Calculated properties

DFT-HSE06 run on trigonal Cs2AgSbI6 in P-3m1, No. 164 finished: calculated bandgap = 2.55 eV
DFT-r2SCAN run on hexagonal Sr3MnN3H in P63/m, No. 176 finished: calculated bandgap = 0.00 eV
DFT-HSE06 run on K2NiF4-type K2ZnF4 finished: calculated bandgap = 6.80 eV
DFT-HSE06 run on monoclinic La2ThGeSe3 in Cc, No. 9 finished: calculated bandgap = 0.63 eV
HSEsol run on RbPbBiF6 in I4mm finished: calculated bandgap = 4.33 eV
r2SCAN+rVV10 run on cubic PbTe (lead telluride) in Pm-3m, No. 221 finished: calculated bandgap = 0.00 eV; vs experiment: PbTe (rock salt, Fm-3m): band gap 0.19 eV (4 K, earlier experiment)
r2SCAN+rVV10 run on tetragonal Ba4Zr5O8N4 in I4/mmm, No. 139 finished: calculated bandgap = 1.65 eV
DFT-r2SCAN run on orthorhombic-I ZrO2 in Pbca, No. 61 finished: calculated bandgap = 4.28 eV; vs experiment: ZrO2 (phase not stated): band gap 5.8 eV (indirect)